Computed values

| formula | symmetry | case | observed | method | remark | density of states within about 0.2 eV of the Fermi level [states/eV per atom] | mean Fermi velocity [10⁵ m/s] | spin polarisation near the Fermi level [%] | largest spin moment on one atom [μB] | energy relative to the unstrained cell [meV/atom] | uniaxial stress, positive in tension [GPa] |
|---|---|---|---|---|---|---|---|---|---|---|---|
| Al₃Np | Pm3̄m | +4.5% uniaxial strain along [110] | unstrained Al3Np (Pm-3m): ordered moment = 1.3 μB (polycrystal, for Np, neutron diffraction and 237Np Mössbauer spectroscopy) | DFT (r2SCAN) | not the ground state | 0.519 | 5.035 | 11.59 | 3.668 | -30.15 | 4.252 |